DFT results

Ir9HgSn8Sb2 (P-3m1) by r2SCAN meta-GGA -> V/N 20.3 Å³/atom
tellurium(VI) oxide (Im-3, No. 204) by HSE06 hybrid DFT -> V/N 12.0 Å³/atom [observed: TeO3 (R-3c): volume 11.27 Å³/atom (diffraction)]
Al4BiAg3O12 (Im-3, No. 204) by r2SCAN meta-GGA -> V/N 9.9 Å³/atom
gadolinium tungstate (Pbcn, No. 60) by r2SCAN meta-GGA -> V/N 21.8 Å³/atom
In2SbSe2 (C2/m, No. 12) by r2SCAN+rVV10 -> V/N 28.2 Å³/atom
CdBe4Te5 (I-4) by r2SCAN+rVV10 -> V/N 24.4 Å³/atom
BiBa3O5 (C2/m, No. 12) by r2SCAN+rVV10 -> V/N 19.4 Å³/atom
GaAl3As4 (P63mc) by HSE06 hybrid DFT -> V/N 23.0 Å³/atom
CoZrGe (Pnma, No. 62) by r2SCAN meta-GGA -> V/N 15.6 Å³/atom
AuTlS2 (Cmcm, No. 63) by HSE06 hybrid DFT -> V/N 30.9 Å³/atom
LiNd3CuHfS4O28Te4 (P1, No. 1) by r2SCAN+U -> V/N 14.8 Å³/atom
Al3YN4 (Cm, No. 8) by r2SCAN+rVV10 -> V/N 12.2 Å³/atom